Computed values

[PBEsol] ordered Mg₀.₅Zn₀.₅O (I4̄2d): volume = 11.9 Å³ per atom
[r²SCAN] L12 ScGa₃ (Pm3̄m): volume = 16.9 Å³ per atom; vs experiment: volume 17.17 Å³/atom (diffraction)
[PET-OMat-S (machine-learned potential)] FeCoNi₂ (Imm2): volume = 11.0 Å³ per atom
[HSE06] CuCdGaS3 (Cc), P1 order with 71% unlike pairs: volume = 21.0 Å³ per atom